Computed values

| Formula | Space group | Case | Functional | Remark | Result | observed |
|---|---|---|---|---|---|---|
| SnS₂ | No. 227 | - | PBE+D3(BJ)+SOC | - | calculated direct gap E_g,dir 1.199 eV | SnS2 (P-3m1): smallest direct gap = 2.88 eV (optical measurement) |
| CsCl-type LaZn | - | - | PET-MAD-S 1.6 (machine-learned potential) | - | polycrystalline P-wave velocity 3.119 km/s; shear sound speed (polycrystalline) 1.518 km/s; Θ_D (elastic) 170.9 K | - |
| CsPbBrCl2 | P4/mmm | -3% biaxial strain in the (100) plane | GGA-PBEsol | - | directionally averaged hole effective mass (harmonic mean) 0.122 mₑ; energy difference ΔE with respect to the unstrained lattice 15.25 meV/atom; mean in-plane stress (negative in compression) -2.239 GPa | - |
| PtSn₂Nb₂S₁₀ | No. 8 | sheared by +3% between the [001] and [010] axes | PET-OMAD-S+D3(BJ) (machine-learned potential) | - | energy difference ΔE with respect to the unstrained lattice 2.112 meV/atom; τ 1.112 GPa | - |
| Sn3SiO8 | R-3 | +0.8% biaxial strain in the (0001) plane | GGA-PBEsol | doubtful | mean electronic dielectric constant ε_∞ 5.364; zero-frequency electronic refractive index (directional average) 2.316 | - |
| GeSc2SeTe3 | Imm2 | -3% uniaxial strain along [010] | DFT-LDA | doubtful | energy difference ΔE with respect to the unstrained lattice 13.30 meV/atom | - |
| LaHfFe₄Si₄ | No. 12 | - | GGA-PBE | - | crystallographic density D_x 7.328 g/cm^3; nearest-neighbor distance averaged over all atoms 2.392 Å; lattice constant a 10.21 Å; lattice parameter b 3.958 Å; lattice constant c 7.931 Å; conventional unit cell angle β 112.5 ° | - |
| chalcopyrite BeSiN2 | I-42d | +1.6% uniaxial strain along [001], other dimensions held | MACE-MPA-0 (machine-learned potential) | - | energy difference ΔE with respect to the unstrained lattice 2.618 meV/atom; uniaxial stress (+ tensile, − compressive) 6.149 GPa | - |
| Lu₂YSc₃O₉ | No. 156 | - | MS2 | - | volume 12.0 Å3/atom | - |
| Ca2Mn2N | P4/mmm | - | GGA-PBEsol | - | magnetic moment per atom 0.00 μ_B/atom | - |
| InGaS2 | - | sheet, on the lattice of InGaSe2 | PBE0@PBE | doubtful | ionisation energy 6.99 eV | - |
| Ta2W2Mo | I4mm | - | BLYP | - | density of states within about 0.2 eV of the Fermi energy 0.524 states/eV per atom | - |